Sr3Hg2P4 in C2/m (on the lattice of Sr3Zn2P4) was studied in GGA-PBEsol, where its bulk modulus equals 78 GPa. Within SevenNet-l3i5 (machine-learned potential), ZnGeH$_{6}$ in R$\bar{3}$, rhombohedral is found to have a bulk modulus of 25 GPa. Within GGA-PBEsol, TiZr$_{2}$C$_{2}$ in Immm, orthorhombic (in the HfZr$_{2}$C$_{2}$ lattice) is found to have a bulk modulus of 129 GPa. Within MACE-MPA-0 (machine-learned potential), BaMn$_{2}$PAs in I4mm, tetragonal is found to have a bulk modulus of 80 GPa. Experimentally, VFe (Pm-3m) has a bulk modulus of 176 GPa (ultrasonic pulse-echo). VFe in Imma, orthorhombic was studied in r²SCAN (remark: doubtful), where its bulk modulus equals 155 GPa. Within PET-OMat-S (machine-learned potential), Hf$_{4}$AuIn$_{3}$ in I4/mmm, tetragonal is found to have a bulk modulus of 105 GPa. Within SevenNet-0 (machine-learned potential), Ni4Sn3In in Cm is found to have a bulk modulus of 107 GPa. Within GGA-PBEsol, ordered Mg$_{0.5}$Hg$_{0.5}$S$_{0.25}$Se$_{0.75}$ in P3m1, trigonal (in the Mg$_{2}$Cd$_{2}$SSe$_{3}$ lattice) is found to have a bulk modulus of 55 GPa. Within MACE-MPA-0 (machine-learned potential), ordered Mg$_{0.4}$Cd$_{0.4}$Zn$_{0.2}$O in Cm, monoclinic is found to have a bulk modulus of 99 GPa. HfNi$_{2}$Zn in P4/mmm, tetragonal was studied in HSE, where its bulk modulus equals 146 GPa. Within EAM (force field), Fe$_{7}$Pt in Cmmm, orthorhombic is found to have a bulk modulus of 188 GPa. Within r²SCAN, In4Al2PAs5 in P3m1 is found to have a bulk modulus of 65 GPa. Within SevenNet-0 (machine-learned potential), CaBeAsH in P3m1, trigonal (in the CaBePH lattice) is found to have a bulk modulus of 78 GPa. Within PET-MAD-S 1.6 (machine-learned potential), MoNb$_{6}$Au in Amm2, orthorhombic is found to have a bulk modulus of 146 GPa. Within MACE-MPA-0 (machine-learned potential), Sc$_{3}$PtMn$_{2}$ in P4/mmm, tetragonal is found to have a bulk modulus of 77 GPa. Within GGA-PBEsol, ZnNiN in P4/mmm, tetragonal (in the MgNiN lattice) is found to have a bulk modulus of 133 GPa. Within BEEF-vdW, selenium dioxide (SeO$_{2}$) in Fm$\bar{3}$m, cubic is found to have a bulk modulus of 155 GPa. Within GGA-PBEsol, Fe$_{7}$Ni in I4/mmm, tetragonal is found to have a bulk modulus of 167 GPa. Within PET-OMAD-S (machine-learned potential), MgRh$_{4}$Al$_{3}$ in Cmmm, orthorhombic is found to have a bulk modulus of 174 GPa. Within PET-OMat-S (machine-learned potential), Ni$_{2}$TaAl in P4/mmm, tetragonal is found to have a bulk modulus of 180 GPa. Al2SSeTe in Cm was studied in r²SCAN, where its bulk modulus equals 30 GPa. Within MACE-MPA-0 (machine-learned potential), SrLaZnNbO$_{6}$ in P1, triclinic is found to have a bulk modulus of 130 GPa. Ba$_{2}$SrCl$_{6}$ in P$\bar{6}$2m, hexagonal was studied in vdW-DF3-opt2, where its bulk modulus equals 41 GPa. MnNi$_{5}$Al$_{4}$ in P4/mmm, tetragonal was studied in MACE-MPA-0 (machine-learned potential), where its bulk modulus equals 161 GPa.